Calculated properties

When BaAuSi (P213) is calculated with r2SCAN, the plasma frequency is 1.62 eV, the rms Fermi velocity is 2.86 ×10⁵ m/s and the resistivity times mean free path is 56.8 ×10⁻¹⁶ Ω m². When Sr3Ac2N4 (C2/m) is calculated with r2SCAN, the plasma frequency is 0.89 eV, the rms Fermi velocity is 1.97 ×10⁵ m/s, the resistivity times mean free path is 146 ×10⁻¹⁶ Ω m², the lowest plasma frequency is 0.57 eV, the highest plasma frequency is 1.18 eV and the resistivity times mean free path along best axis is 84.7 ×10⁻¹⁶ Ω m². When orthorhombic W2CoB2 (#71) is calculated with r2SCAN, the plasma frequency is 4.41 eV, the rms Fermi velocity is 3.97 ×10⁵ m/s, the resistivity times mean free path is 10.7 ×10⁻¹⁶ Ω m², the lowest plasma frequency is 3.78 eV, the highest plasma frequency is 5.09 eV and the resistivity times mean free path along best axis is 8.45 ×10⁻¹⁶ Ω m². When hexagonal Co6AgP4 (#187) is calculated with r2SCAN, the plasma frequency is 2.02 eV, the rms Fermi velocity is 2.98 ×10⁵ m/s, the resistivity times mean free path is 40.8 ×10⁻¹⁶ Ω m², the lowest plasma frequency is 1.92 eV, the highest plasma frequency is 2.21 eV and the resistivity times mean free path along best axis is 31.2 ×10⁻¹⁶ Ω m². We ran r2SCAN on cubic YMgCuIn (#216) and found that its plasma frequency is 5.29 eV, its rms Fermi velocity is 8.50 ×10⁵ m/s and its resistivity times mean free path is 15.0 ×10⁻¹⁶ Ω m². We ran r2SCAN on monoclinic La2W2C3 (#14) and found that its plasma frequency is 2.03 eV, its rms Fermi velocity is 2.57 ×10⁵ m/s, its resistivity times mean free path is 32.6 ×10⁻¹⁶ Ω m², its lowest plasma frequency is 1.65 eV, its highest plasma frequency is 2.61 eV and its resistivity times mean free path along best axis is 20.4 ×10⁻¹⁶ Ω m². We ran r2SCAN on tetragonal LaPd4Ag2 (#139) and found that its plasma frequency is 3.86 eV, its rms Fermi velocity is 5.06 ×10⁵ m/s, its resistivity times mean free path is 18.3 ×10⁻¹⁶ Ω m², its lowest plasma frequency is 3.85 eV, its highest plasma frequency is 3.89 eV and its resistivity times mean free path along best axis is 16.8 ×10⁻¹⁶ Ω m². We ran r2SCAN on hexagonal YPtP (#194) and found that its plasma frequency is 3.93 eV, its rms Fermi velocity is 5.19 ×10⁵ m/s, its resistivity times mean free path is 18.3 ×10⁻¹⁶ Ω m², its lowest plasma frequency is 3.03 eV, its highest plasma frequency is 4.31 eV and its resistivity times mean free path along best axis is 16.4 ×10⁻¹⁶ Ω m². We ran r2SCAN on tetragonal Mg3Au4Zn (#123) and found that its plasma frequency is 8.13 eV, its rms Fermi velocity is 13.0 ×10⁵ m/s, its resistivity times mean free path is 9.97 ×10⁻¹⁶ Ω m², its lowest plasma frequency is 7.36 eV, its highest plasma frequency is 8.49 eV and its resistivity times mean free path along best axis is 9.23 ×10⁻¹⁶ Ω m². When HfTi5N6 (C2/m) is calculated with r2SCAN, the plasma frequency is 6.36 eV, the rms Fermi velocity is 6.17 ×10⁵ m/s, the resistivity times mean free path is 7.88 ×10⁻¹⁶ Ω m², the lowest plasma frequency is 6.12 eV, the highest plasma frequency is 6.52 eV and the resistivity times mean free path along best axis is 7.53 ×10⁻¹⁶ Ω m². When orthorhombic Ca6Pt2Au (#71) is calculated with r2SCAN, the plasma frequency is 3.28 eV, the rms Fermi velocity is 5.94 ×10⁵ m/s, the resistivity times mean free path is 27.8 ×10⁻¹⁶ Ω m², the lowest plasma frequency is 3.07 eV, the highest plasma frequency is 3.48 eV and the resistivity times mean free path along best axis is 25.2 ×10⁻¹⁶ Ω m². We ran r2SCAN on tetragonal SrNi4Ge2 (#140) and found that its plasma frequency is 3.71 eV, its rms Fermi velocity is 3.60 ×10⁵ m/s, its resistivity times mean free path is 13.4 ×10⁻¹⁶ Ω m², its lowest plasma frequency is 3.24 eV, its highest plasma frequency is 4.50 eV and its resistivity times mean free path along best axis is 8.88 ×10⁻¹⁶ Ω m². When Ta2Te (C2/m) is calculated with r2SCAN, the plasma frequency is 2.30 eV, the rms Fermi velocity is 3.23 ×10⁵ m/s, the resistivity times mean free path is 32.3 ×10⁻¹⁶ Ω m², the lowest plasma frequency is 2.11 eV, the highest plasma frequency is 2.47 eV and the resistivity times mean free path along best axis is 28.0 ×10⁻¹⁶ Ω m². We ran r2SCAN on orthorhombic La4ON3 (#65) and found that its plasma frequency is 3.90 eV, its rms Fermi velocity is 7.20 ×10⁵ m/s, its resistivity times mean free path is 23.4 ×10⁻¹⁶ Ω m², its lowest plasma frequency is 3.85 eV, its highest plasma frequency is 3.93 eV and its resistivity times mean free path along best axis is 22.8 ×10⁻¹⁶ Ω m². We ran r2SCAN on tetragonal ScCu5Al2 (#123) and found that its plasma frequency is 5.09 eV, its rms Fermi velocity is 6.38 ×10⁵ m/s, its resistivity times mean free path is 13.0 ×10⁻¹⁶ Ω m², its lowest plasma frequency is 4.72 eV, its highest plasma frequency is 5.27 eV and its resistivity times mean free path along best axis is 12.7 ×10⁻¹⁶ Ω m². We ran r2SCAN on tetragonal EuCuGa3 (#107) and found that its plasma frequency is 4.47 eV, its rms Fermi velocity is 5.40 ×10⁵ m/s, its resistivity times mean free path is 14.1 ×10⁻¹⁶ Ω m², its lowest plasma frequency is 4.45 eV, its highest plasma frequency is 4.50 eV and its resistivity times mean free path along best axis is 13.7 ×10⁻¹⁶ Ω m². We ran r2SCAN on BaAuSn2 (Cmcm) and found that its plasma frequency is 3.91 eV, its rms Fermi velocity is 7.10 ×10⁵ m/s, its resistivity times mean free path is 23.9 ×10⁻¹⁶ Ω m², its lowest plasma frequency is 2.28 eV, its highest plasma frequency is 4.65 eV and its resistivity times mean free path along best axis is 17.1 ×10⁻¹⁶ Ω m². We ran r2SCAN on hexagonal EuAg2Al3 (#191) and found that its plasma frequency is 3.98 eV, its rms Fermi velocity is 5.61 ×10⁵ m/s, its resistivity times mean free path is 18.4 ×10⁻¹⁶ Ω m², its lowest plasma frequency is 3.97 eV, its highest plasma frequency is 3.98 eV and its resistivity times mean free path along best axis is 17.9 ×10⁻¹⁶ Ω m². We ran r2SCAN+rVV10 on Cs2KInCl5 (Cmc21) and found that its plasma frequency is 1.84 eV, its rms Fermi velocity is 7.64 ×10⁵ m/s, its resistivity times mean free path is 111 ×10⁻¹⁶ Ω m², its lowest plasma frequency is 0.06 eV, its highest plasma frequency is 3.14 eV and its resistivity times mean free path along best axis is 38.1 ×10⁻¹⁶ Ω m². We ran r2SCAN on tetragonal Sc5MgCu4 (#123) and found that its plasma frequency is 4.42 eV, its rms Fermi velocity is 4.61 ×10⁵ m/s, its resistivity times mean free path is 12.1 ×10⁻¹⁶ Ω m², its lowest plasma frequency is 3.68 eV, its highest plasma frequency is 4.74 eV and its resistivity times mean free path along best axis is 10.5 ×10⁻¹⁶ Ω m². When cubic Sc6Au2ON (#225) is calculated with r2SCAN, the plasma frequency is 2.26 eV, the rms Fermi velocity is 1.90 ×10⁵ m/s and the resistivity times mean free path is 20.7 ×10⁻¹⁶ Ω m². We ran r2SCAN on triclinic Ce4Ga2O4S5 (#1) and found that its plasma frequency is 0.48 eV, its rms Fermi velocity is 0.46 ×10⁵ m/s, its resistivity times mean free path is 106 ×10⁻¹⁶ Ω m², its lowest plasma frequency is 0.33 eV, its highest plasma frequency is 0.57 eV and its resistivity times mean free path along best axis is 81.2 ×10⁻¹⁶ Ω m². When monoclinic Ca2Rh2Zn (#15) is calculated with r2SCAN, the plasma frequency is 2.77 eV, the rms Fermi velocity is 3.55 ×10⁵ m/s, the resistivity times mean free path is 24.8 ×10⁻¹⁶ Ω m², the lowest plasma frequency is 2.41 eV, the highest plasma frequency is 3.22 eV and the resistivity times mean free path along best axis is 20.5 ×10⁻¹⁶ Ω m². When YAg7Al5 (Imm2) is calculated with r2SCAN, the plasma frequency is 4.05 eV, the rms Fermi velocity is 5.89 ×10⁵ m/s, the resistivity times mean free path is 19.2 ×10⁻¹⁶ Ω m², the lowest plasma frequency is 3.93 eV, the highest plasma frequency is 4.26 eV and the resistivity times mean free path along best axis is 18.6 ×10⁻¹⁶ Ω m². When orthorhombic YbPdAl2 (#63) is calculated with r2SCAN, the plasma frequency is 4.02 eV, the rms Fermi velocity is 3.88 ×10⁵ m/s, the resistivity times mean free path is 12.6 ×10⁻¹⁶ Ω m², the lowest plasma frequency is 3.79 eV, the highest plasma frequency is 4.20 eV and the resistivity times mean free path along best axis is 11.8 ×10⁻¹⁶ Ω m². When orthorhombic SRO (#20) is calculated with r2SCAN, the plasma frequency is 1.65 eV, the rms Fermi velocity is 2.01 ×10⁵ m/s, the resistivity times mean free path is 38.2 ×10⁻¹⁶ Ω m², the lowest plasma frequency is 1.22 eV, the highest plasma frequency is 1.91 eV and the resistivity times mean free path along best axis is 28.6 ×10⁻¹⁶ Ω m². When SrRuO3 (Pnma) is measured, the plasma energy is 3.41 eV (film, Drude-Lorentz fit to ellipsometry). When SrPt3Au9 (C2/m) is calculated with r2SCAN, the plasma frequency is 4.14 eV, the rms Fermi velocity is 6.14 ×10⁵ m/s, the resistivity times mean free path is 19.4 ×10⁻¹⁶ Ω m², the lowest plasma frequency is 3.61 eV, the highest plasma frequency is 4.52 eV and the resistivity times mean free path along best axis is 16.8 ×10⁻¹⁶ Ω m². We ran r2SCAN on trigonal Ti2Ta3Mo4 (#164) and found that its plasma frequency is 5.05 eV, its rms Fermi velocity is 3.83 ×10⁵ m/s, its resistivity times mean free path is 8.22 ×10⁻¹⁶ Ω m², its lowest plasma frequency is 5.00 eV, its highest plasma frequency is 5.16 eV and its resistivity times mean free path along best axis is 8.15 ×10⁻¹⁶ Ω m². When monoclinic Pd5Cu5Au2 (#12) is calculated with r2SCAN, the plasma frequency is 5.43 eV, the rms Fermi velocity is 6.83 ×10⁵ m/s, the resistivity times mean free path is 12.1 ×10⁻¹⁶ Ω m², the lowest plasma frequency is 4.93 eV, the highest plasma frequency is 5.89 eV and the resistivity times mean free path along best axis is 10.4 ×10⁻¹⁶ Ω m². When monoclinic Ta2RuRh (#12) is calculated with r2SCAN, the plasma frequency is 3.76 eV, the rms Fermi velocity is 3.97 ×10⁵ m/s, the resistivity times mean free path is 15.1 ×10⁻¹⁶ Ω m², the lowest plasma frequency is 2.73 eV, the highest plasma frequency is 4.56 eV and the resistivity times mean free path along best axis is 11.0 ×10⁻¹⁶ Ω m². When orthorhombic La3Ga3Al2 (#63) is calculated with r2SCAN, the plasma frequency is 2.21 eV, the rms Fermi velocity is 2.84 ×10⁵ m/s, the resistivity times mean free path is 30.6 ×10⁻¹⁶ Ω m², the lowest plasma frequency is 1.86 eV, the highest plasma frequency is 2.54 eV and the resistivity times mean free path along best axis is 23.8 ×10⁻¹⁶ Ω m². When orthorhombic TiTaSi (#70) is calculated with r2SCAN, the plasma frequency is 3.20 eV, the rms Fermi velocity is 3.03 ×10⁵ m/s, the resistivity times mean free path is 15.6 ×10⁻¹⁶ Ω m², the lowest plasma frequency is 2.05 eV, the highest plasma frequency is 3.95 eV and the resistivity times mean free path along best axis is 11.2 ×10⁻¹⁶ Ω m².